Calculated properties

monoclinic C6H3Cl3 (C2/c) was studied in HSE06+D3, where its lattice constant a equals 9.555 Å, its lattice constant b equals 11.32 Å, its lattice constant c equals 7.227 Å, its density equals 1.648 g/cm³, its mean distance to the nearest neighbour equals 1.315 Å and its β of the conventional cell equals 110.7 °.
tetragonal Sr2Ca2Bi2Se (I4/mmm) (at a pressure of 2 GPa) was studied in DFT-PBEsol, where its onset of strong absorption (10 per μm) equals 1.254 eV, its reflectance at 589 nm equals 42.87 %, its refractive index at 589 nm equals 3.939, its extinction coefficient at 589 nm equals 1.784, its refractive index at 193 nm equals 0.919 and its extinction coefficient at 193 nm equals 1.419.
trigonal NbRe2S3Se3 (P3m1) was studied in SCAN+rVV10, where its density of states within about 0.2 eV of the Fermi level equals 0.781 states/eV per atom.
rhombohedral GeSn2S3Se3 (R3) was studied in DFT-HSE06, where its calculated smallest direct gap equals 1.666 eV.
rhombohedral CaLaPTe (R3m) was studied in SevenNet-0 (machine-learned potential), where its elastic constant C44 equals 29.61 GPa, its Poisson's ratio (Hill average) equals 0.292, its longitudinal speed of sound in a polycrystal equals 4.282 km/s, its transverse speed of sound in a polycrystal equals 2.322 km/s and its elastic Debye temperature equals 247.9 K.
Within MACE-MPA-0 (machine-learned potential), Ta4RhSi (I422) is found to have a formation energy of -0.43 eV/atom.
Within DD-r²SCANH, triclinic C14H14N4O4 (P-1) ((001) plane strained biaxially by +3%, remaining dimensions unchanged) is found to have a calculated smallest direct gap of 5.059 eV.
Within DFT-r2SCAN, rhombohedral CuSnBi (R-3m) (at a pressure of 3 GPa) is found to have a volume of 23.4 Å³/atom.
AgNi3Al4 (P4/mmm) was studied in SevenNet-0 (machine-learned potential), where its elastic constant C44 equals 57.38 GPa, its Poisson's ratio (Hill average) equals 0.388, its longitudinal speed of sound in a polycrystal equals 5.526 km/s, its transverse speed of sound in a polycrystal equals 2.361 km/s and its elastic Debye temperature equals 336.8 K.
orthorhombic Co3Pd4Ni (Pmm2) was studied in DFT (LDA), where its calculated band gap equals 0.00 eV.
Within HISS, monoclinic SnPt2STe4Se (Cm) (sheared by +1.5% between the [001] and [010] axes) is found to have a density of states within about 0.2 eV of the Fermi level of 0.072 states/eV per atom.
tetragonal Pt4NiCu5 (P4/mmm) was studied in vdW-DF-cx, where its density of states within about 0.2 eV of the Fermi level equals 1.022 states/eV per atom, its spin polarisation near the Fermi level equals -20.29 % and its largest spin moment on one atom equals 0.298 μB.
In3Ga2P3Sb2 (Imm2) was studied in SevenNet-0 (machine-learned potential), where its formation energy equals -0.18 eV/atom.
tetragonal Fe5B2Si (I4/mcm) (at a pressure of 6 GPa) was studied in DFT-PBEsol, where its lattice constant a equals 5.430 Å, its lattice constant c equals 10.03 Å, its density equals 7.388 g/cm³, its mean distance to the nearest neighbour equals 2.080 Å, its shortest distance from Fe to its first shell of neighbours equals 2.100 Å and its longest distance from Fe to its first shell of neighbours equals 2.154 Å. Experiment gives Fe5B2Si (tetragonal Cr5B3 type, I4/mcm) at ambient pressure a = 5.541, c = 10.339 Å (20 K, powder XRD).
orthorhombic In4SiS3 (Cmmm) was studied in PET-OMAD-S (machine-learned potential), where its energy relative to the I4/mmm order equals 24.96 meV/atom.
Within DFT-HSE06, orthorhombic SnGe3Si6 (Imm2) (sheared by +1.5% between the [001] and [010] axes) is found to have a calculated smallest direct gap of 0.706 eV, an energy relative to the unstrained cell of 1.063 meV/atom and a shear stress of 1.046 GPa.